r2SCAN predicts that BaCu3O4 (Cmmm) has a volume of 15.0 Å³ per atom. As measured, it has a volume of 14.97 Å³/atom (diffraction).
PBEsol gives Pd3Cu2In2 (R-3m) (biaxially strained by -1% in the (0001) plane) a density of states within about 0.2 eV of the Fermi level of 0.353 states/eV per atom, an energy relative to the unstrained cell of 2.941 meV/atom and a mean in-plane stress, positive in tension of -3.078 GPa.
PET-MAD-S 1.6 (machine-learned potential) predicts that CaYCu2Sn2 (P-3m1) has an energy of formation of -0.56 eV per atom.
optB86b-vdW+SOC predicts that Au2Co2TeO6 (C2/m) (+1.5% biaxial strain in the (010) plane) has a net moment of 0.54 μB per atom.
rev-vdW-DF2 gives ScGe2GaTe5 (P3m1) a volume of 28.0 Å³ per atom.
MACE-MPA-0 (machine-learned potential) gives SrPdCuAsSb (P4/nmm) a bulk modulus of 63 GPa.
r2SCAN predicts that Rb2KAg3Sb2 (R-3m) has an energy of formation of -0.41 eV per atom.
rev-vdW-DF2 predicts that Sb4SSe3Te2 (R3m) has a volume of 28.3 Å³ per atom.
LDA predicts that rhombohedral vanadium sesquioxide (biaxially strained by -1% in the (11-20) plane) has a density of states within about 0.2 eV of the Fermi level of 0.701 states/eV per atom, a spin polarisation near the Fermi level of 58.99 % and a largest spin moment on one atom of 0.930 μB. In experiments on unstrained V2O3 (R-3c), the ordered moment is 1.2 μB (for V).
r2SCAN predicts that Cu3AuS2 (R32) has a mean electron mass of 0.60 electron masses.
GW (G0W0@r2SCAN) gives Rb2TaSBr5 (I4mm) a calculated band gap of 3.94 eV.
r2SCAN predicts that AgZnCdTlS4 (Ama2) has a hole mass (harmonic mean over directions) of 0.264 m_e and an energy relative to the I-4 order of 12.99 meV/atom.
SevenNet-0 (machine-learned potential) predicts that SrCaAg2AsP (P-3m1) (biaxially strained by +3% in the (0001) plane) has a volume of 23.9 Å³ per atom.
r2SCAN gives Au6Ga (R-3) (at 5 GPa) a volume of 16.9 Å³ per atom.
r2SCAN predicts that CrPt5 (P4/mmm) (remark: doubtful) has a volume of 15.0 Å³ per atom.
SevenNet-0 (machine-learned potential) gives Cs2RbRhO6 (Fm-3m) (biaxially strained by -1% in the (001) plane) a volume of 21.1 Å³ per atom.
HSE06 predicts that Ba2AlAgO4 (P4/mmm) has a bulk modulus of 102 GPa.
HSE06 gives NiCdF6 (R-3) (+2% uniaxial strain parallel to [0001]) a lattice constant a of 5.059 Å, a lattice constant c of 14.10 Å, a density of 4.545 g/cm³, a mean distance to the nearest neighbour of 1.833 Å, a shortest distance from F to its first shell of neighbours of 1.773 Å and a longest distance from F to its first shell of neighbours of 1.773 Å.
PET-OMat-S (machine-learned potential) gives MnCo4In5 (P4/mmm) a volume of 15.7 Å³ per atom.
PBEsol gives Hf3NbC3N (Amm2) a volume of 11.7 Å³ per atom.
PET-OMat-S (machine-learned potential) gives Zn3STe2 (I212121) a shear modulus (Hill average) of 26.90 GPa, a Young's modulus (Hill average) of 69.03 GPa, a highest zone-centre vibration of the computed cell of 255.8 cm⁻¹, an energy relative to the C222 order of 3.737 meV/atom, a Poisson's ratio (Hill average) of 0.283 and a longitudinal speed of sound in a polycrystal of 3.969 km/s.
PBEsol gives Sr2PdCoSi2 (P-4m2) a net moment of 0.07 μB per atom.
HSE06 gives Pt2Au (Fd-3m) a calculated band gap of 0.00 eV.
PBEsol predicts that Sc4Sb2AsP (P-3m1) has a lowest optical phonon at the zone centre (negative if imaginary) of 79.16 cm⁻¹.